[MS1] cubic Hf₃ZnN (hafnium zinc nitride) (#221): density of states within about 0.2 eV of the Fermi level = 0.507 states/eV per atom
[DFT-HSE06] cubic SrSc₂O₄ (strontium scandium oxide) (#227): calculated band gap = 5.31 eV
[DFT-r2SCAN] TiGe (P63/mmc): formation energy = -0.50 eV/atom
[DFT (LDA)] tetragonal intermetallic Co₂NiAl (#123), -3% uniaxial strain along [110]: volume = 10.4 Å³/atom
[DFT-PBEsol] cubic Y₃GeC (#221): density of states within about 0.4 eV of the Fermi level = 0.409 states/eV per atom, highest zone-centre vibration of the computed cell = 517.2 cm⁻¹
[MN12-SX] WC-type NbN (P-6m2), at 7.5 GPa: density of states within about 0.2 eV of the Fermi level = 0.024 states/eV per atom
[r²SCAN+D3(BJ)] monoclinic Be₄Si₃CN₈ (#5): lowest optical phonon at the zone centre (negative if imaginary) = 199.9 cm⁻¹, mean electronic relative permittivity = 4.290, long-wavelength refractive index (mean over directions) = 2.071
[DFT-PBEsol] orthorhombic WMoSiN (#25): volume = 12.6 Å³/atom
[PBEsol+DMFT] tetragonal intermetallic TiAgAl₅ (#123): largest lasting moment of a d shell in the paramagnet = 0.128 μB, largest instantaneous moment of a d shell = 1.662 μB, mass enhancement of the quasiparticles = 1.083
[MACE-MPA-0 (machine-learned potential)] orthorhombic intermetallic Mn₃CoRu₅Bi₃ (#44): transverse speed of sound in a polycrystal = 2.381 km/s, elastic Debye temperature = 317.0 K
[DFT-r2SCAN] monoclinic MgV₂O₆ (magnesium vanadium oxide) (#12), -2.4% uniaxial strain along [100] (remark: doubtful: a label or description may not fit the structure that was computed): energy relative to the unstrained cell = 0.726 meV/atom, uniaxial stress, positive in tension = -1.009 GPa
[DFT-HSE06] monoclinic MoTlOCl₄ (#5), -0.75% biaxial strain in the (100) plane: largest spin moment on one atom = 0.858 μB
[DFT-PBEsol] Si (C2/m), at 2 GPa (remark: doubtful: two programs disagree under PBEsol): mean lattice thermal conductivity at 300 K = 44.35 W/(m K), mean lattice thermal conductivity at 300 K with a single isotope of each element = 45.61 W/(m K); vs expt.: Si (Fd-3m) at ambient pressure: thermal conductivity 150 W/(m K) (bulk)
[SevenNet-l3i5+D3(BJ) (machine-learned potential)] rhombohedral Cd₄ZnS₅ (cadmium zinc sulfide) (#160): lowest optical phonon at the zone centre (negative if imaginary) = 24.79 cm⁻¹
[PET-OMAD-S+D3(BJ) (machine-learned potential)] BiSbSTe2 (Cm), +2% uniaxial strain along [010], other dimensions held: energy relative to the unstrained cell = 2.713 meV/atom, uniaxial stress, positive in tension = 1.530 GPa
[SevenNet-0 (machine-learned potential)] Ag3Te2 (P4mm): volume = 25.5 Å³/atom
[AM05] monoclinic CaV₂O₆ (calcium vanadium oxide) (#12): formation energy = -2.75 eV/atom; vs expt.: formation enthalpy -2330 kJ/mol (298 K)
[DFT-r2SCAN] In2Al3P3As2 (R3m) (remark: doubtful: two programs disagree under PBEsol): lattice thermal conductivity along the c axis at 300 K = 11.79 W/(m K)
[BEEF-vdW] tetragonal Sc₂Pt₂BiSb (scandium platinum bismuth antimonide) (#115): energy of mixing from ScPtSb and ScPtBi in the F-43m structure = 2.893 meV/atom
[DFT-PBEsol] orthorhombic LaNiO₃ (lanthanum nickel oxide) (#74), +0.75% shear strain between [010] and [001]: density of states within about 0.2 eV of the Fermi level = 0.367 states/eV per atom, energy relative to the unstrained cell = 0.149 meV/atom, shear stress = 0.580 GPa
[PET-OMat-S (machine-learned potential)] tetragonal intermetallic TiTa₂Nb₅ (#139): elastic constant C44 = 13.45 GPa, Poisson's ratio (Hill average) = 0.444, longitudinal speed of sound in a polycrystal = 4.351 km/s, transverse speed of sound in a polycrystal = 1.387 km/s, elastic Debye temperature = 179.0 K
[DFT-r2SCAN] NiWO4 (P2/c), +0.75% biaxial strain in the (010) plane (remark: not the ground state): volume = 10.7 Å³/atom; vs expt.: unstrained NiWO4 (P2/c): volume 10.65 Å³/atom (diffraction)
[HSE06+D3(BJ)] monoclinic WSeTe (#12): density of states within about 0.2 eV of the Fermi level = 0.167 states/eV per atom
[DFT-r2SCAN] cubic PtGe₂ (platinum germanide) (#225) (remark: doubtful: two programs disagree under PBEsol): phonon-limited resistivity at 300 K = 20.8 μΩ cm; vs expt.: PtGe2 (Pnnm): resistivity 28.2 μΩ cm